Simulation summary

MS-B86bl gives GeLaN2O2Y [P3m1] a cell volume per atom of 17.2 Å^3/atom.
r²SCAN+D3(BJ) gives C2H8N2 [P21/c] (pressure: 2 GPa) a cell volume per atom of 6.1 Å^3/atom. Experimentally, C2H8N2 (P21/c) at ambient pressure has a volume of 7.62 Å³/atom (296 K, diffraction).
PET-MAD-S 1.6 (machine-learned potential) gives As2O6Ra [P-31m] a cell volume per atom of 14.0 Å^3/atom.
DFT (PBEsol) predicts that Au3Ni6PdSn2 [P-3m1] has a cell volume per atom of 13.8 Å^3/atom.
optPBE-vdW predicts that LaAu2GaO4 [C2/m] has a cell volume per atom of 16.2 Å^3/atom.
DFT (r2SCAN) predicts that ε-tantalum nitride [P-62m] has a cell volume per atom of 11.4 Å^3/atom. As measured, it has a volume of 11.34 Å³/atom (diffraction).
PET-MAD-S 1.6+D3(BJ) (machine-learned potential) gives C7H3AtN4 [P21] (pressure: 1.5 GPa) a cell volume per atom of 12.0 Å^3/atom.
PET-OMat-S (machine-learned potential) predicts that Hg3SeTe2 [I-4m2] has a cell volume per atom of 34.8 Å^3/atom.
DFT (r2SCAN) gives MoSn2 [Fddd] a cell volume per atom of 20.9 Å^3/atom.
hybrid DFT (HSE06) gives BiO6ScSr2 [Fm-3m] a cell volume per atom of 14.0 Å^3/atom.
BEEF-vdW predicts that La2Ni4InSi3 [P-4m2] has a cell volume per atom of 17.5 Å^3/atom.
hybrid DFT (HSE06) predicts that Be2Cd3Se4Te [Imm2] has a cell volume per atom of 24.9 Å^3/atom.
hybrid DFT (HSE06) predicts that F8TlV [Amm2] (-1% [001] uniaxial strain) has a cell volume per atom of 13.6 Å^3/atom.
hybrid DFT (HSE06) gives CuK5Sb2 [R-3m] a cell volume per atom of 36.3 Å^3/atom.
PET-OMAD-S (machine-learned potential) predicts that CCa2Fe2Pb2 [C2/m] (-4.5% (001) biaxial strain) has a cell volume per atom of 19.0 Å^3/atom.
r²SCAN+SOC predicts that Np [P4/nmm] has a cell volume per atom of 18.2 Å^3/atom. Experimentally, Np (Pnma) has a volume of 19.22 Å³/atom (diffraction).
DFT (r2SCAN) predicts that wurtz-stannite AgCd2GaS4 (-1.2% [001] uniaxial strain) has a cell volume per atom of 23.4 Å^3/atom. Experimentally, unstrained AgCd2GaS4 (Pmn21) has a volume of 23.30 Å³/atom (293 K, diffraction).
DFT (PBEsol) gives BaSrMg2Si2 [P4mm] (-1.2% uniaxial strain along [100]) a cell volume per atom of 26.1 Å^3/atom.
DFT (PBEsol) predicts that BIn3P4 [R-3m] (pressure: 6 GPa) has a cell volume per atom of 16.6 Å^3/atom.
r²SCAN+D3(BJ) gives AsSe4Ti [P2/m] a cell volume per atom of 22.7 Å^3/atom.
PET-OMat-S (machine-learned potential) gives Ba2Mg4PbSn3 [P-4m2] a cell volume per atom of 30.2 Å^3/atom.
r²SCAN+D3(BJ) predicts that ordered Al0.75In0.25SF [P3m1] has a cell volume per atom of 19.6 Å^3/atom.
EAM (force field) predicts that Ag6Ta7 [R-3m] has a cell volume per atom of 18.2 Å^3/atom.
PET-OMAD-S (machine-learned potential) predicts that AgV7 [Im-3m] has a cell volume per atom of 13.4 Å^3/atom.